DFT results

With rev-vdW-DF2, we obtain for the neutral Mo<sub>Ti</sub> defect in TiMoSeTe<sub>3</sub> [P3m1] (24-atom supercell, referenced to the pure elements) an E<sub>form</sub> of 1.61 eV.

With GGA-PBEsol, we obtain for LaY [P6<sub>3</sub>/mmc] (remark: doubtful: it includes the strain energy of another functional's geometry) a formation energy from the elements of 0.04 eV/atom.

Calculations on the (001) surface of Pd [Fm-3m] (11.7 Å film) with r²SCAN yield a surface energy σ of 1.72 J/m². In the lab, Pd (fcc, Fm-3m) shows a mean surface energy of 2.1 J/m².

Calculations on 2H-WSe<sub>2</sub> (-0.5% biaxial strain in the (0001) plane) with LDA+U yield a computed largest spacing between adjacent energy levels near the Fermi level of 0.822 eV and a computed energy separation between the highest filled and lowest empty states of 0.822 eV. Experimentally, unstrained WSe2 (2H, P63/mmc) has a band gap of 1.2 eV (bulk, indirect).

With DFT-LDA, we obtain for TiPtSe<sub>2</sub>Te<sub>2</sub> [Pm] an electronic DOS in a window of about ±0.2 eV centered on the Fermi energy of 0.249 states/eV per atom.

Calculations on Si<sub>6</sub>BiGe<sub>5</sub> [P1] (distant pair) with GGA-PBE (remark: doubtful: it includes the strain energy of another functional's geometry) yield an energy of the pair relative to the two isolated defects of -0.256 eV.

Calculations on CoNiB (010) [Ima2] (film 9.8 angstroms in thickness) with GGA-PBEsol yield an electronic DOS in a window of about ±0.2 eV centered on the Fermi energy of 0.954 states/eV per atom, a spin polarization ratio near the Fermi energy of -16.60 % and a largest atomic spin magnetic moment of 1.228 μB.

Calculations on a neutral W interstitial in WMo3Se8 [Pmm2] (24-atom cell, from the pure elements) with MACE-MPA-0 (machine-learned potential) (remark: doubtful: it includes the strain energy of another functional's geometry) yield an E<sub>form</sub> of 2.96 eV.

With PET-OMat-S (machine-learned potential), we obtain for the neutral V<sub>Mo</sub> defect (site 1 of 5) in WMo<sub>7</sub>N<sub>8</sub> [Pmm2] (32-atom supercell, referenced to the pure elements) an E<sub>form</sub> of 0.62 eV.

With rSCAN, we obtain for Al (111) [Fm-3m] (film 11.5 angstroms in thickness) an electronic DOS in a window of about ±0.2 eV centered on the Fermi energy of 0.408 states/eV per atom.

With HSE06@PBE, we obtain for a (001) slab of stishovite (SiO<sub>2</sub>) (film 9.4 angstroms in thickness) a CBM depth below vacuum of 3.64 eV. When SiO2 (amorphous) is measured, the electron affinity is 0.9 eV (300 K, approximate).

With PBE+D3, we obtain for the neutral Cd<sub>i</sub> defect in CdZnSSe [Cm] (36-atom supercell, referenced to the pure elements) (remark: doubtful: it includes the strain energy of another functional's geometry) an E<sub>form</sub> of 2.05 eV.

With rigid-ion Morse (force field), we obtain for α-PbO2-type GeO<sub>2</sub> a volume of 9.3 Å3/atom. Experimentally, GeO2 (P42/mnm) has a volume of 9.20 Å³/atom (diffraction).

With MACE-MPA-0+D3(BJ) (machine-learned potential), we obtain for a sheet of In<sub>2</sub>TeSe [Cm] (thickness 1 layer) a formation energy from the elements of -0.31 eV/atom.

With DFT-LDA, we obtain for Fe<sub>4</sub>Te<sub>7</sub>S [R3] an electronic DOS in a window of about ±0.4 eV centered on the Fermi energy of 0.454 states/eV per atom.

With HSE06@PBE, we obtain for GeSi<sub>3</sub> (11-20) [R3m] (3.9 Å film with H-terminated surfaces) an ionisation energy of 5.45 eV.